[PBEsol] In8BiAs7 (F-43m): net magnetic moment = 0.0 μB per atom
[r²SCAN] Sn3Ni12Fe (No. 123) (remark: the magnetic order is undecided): net magnetic moment = 0.4 μB per atom
[r2SCAN+U] VNb3O8 (No. 65): net magnetic moment = 0.0 μB per atom
[r²SCAN] Ru3BaO9 (No. 11): net magnetic moment = 0.0 μB per atom
[r2SCAN+rVV10] NbNi (Pmma) (remark: the magnetic order is undecided): net magnetic moment = 0.2 μB per atom
[r²SCAN] MgCu2-type Fe2Sc: net magnetic moment = 1.1 μB per atom [experiment: Fe2Sc (P63/mmc): net moment 0.773 μB/atom (at 4 K, from magnetisation isotherms, on a powder)]
[r2SCAN+rVV10] ScSb3Te6 (No. 166): net magnetic moment = 0.0 μB per atom
[r²SCAN] Be8RuMg7Si16P32 (No. 1): net magnetic moment = 0.0 μB per atom
[HSE06] Lu2Te4O11 (No. 15): net magnetic moment = 0.0 μB per atom
[r2SCANh] Ti16Bi7SbO44 (No. 1): net magnetic moment = 0.0 μB per atom
[r2SCAN+rVV10] CoYGe (No. 62): net magnetic moment = 0.0 μB per atom
[r²SCAN] Nb3As (No. 223): net magnetic moment = 0.0 μB per atom
[r²SCAN] AlCu6Li3 (No. 11): net magnetic moment = 0.0 μB per atom
[r2SCAN+rVV10] CdAg2SiS4 (No. 121): net magnetic moment = 0.0 μB per atom
[r2SCAN+rVV10] Bi2Pb3Te2Se4 (No. 166): net magnetic moment = 0.0 μB per atom
[HSE06+D3] wurtsalt ZrZnN2 (No. 156): net magnetic moment = 0.0 μB per atom
[r²SCAN] FeCo6Ge3 (P21/m): net magnetic moment = 1.2 μB per atom
[r2SCAN+rVV10] Si8Te7Se (No. 160): net magnetic moment = 0.0 μB per atom
[r2SCAN+rVV10] AlHf3N (No. 63): net magnetic moment = 0.0 μB per atom
[r²SCAN] Ba4GeAs4 (No. 218): net magnetic moment = 0.0 μB per atom
[PBE0] X2-Sc2SiO5 (C2/c): net magnetic moment = 0.0 μB per atom
[r²SCAN] trirutile Fe2TeO6: net magnetic moment = 0.0 μB per atom
[r2SCAN+rVV10] CdHg2MgSe4 (No. 121): net magnetic moment = 0.0 μB per atom
[r²SCAN] Ta4Ra3O12 (No. 229): net magnetic moment = 0.0 μB per atom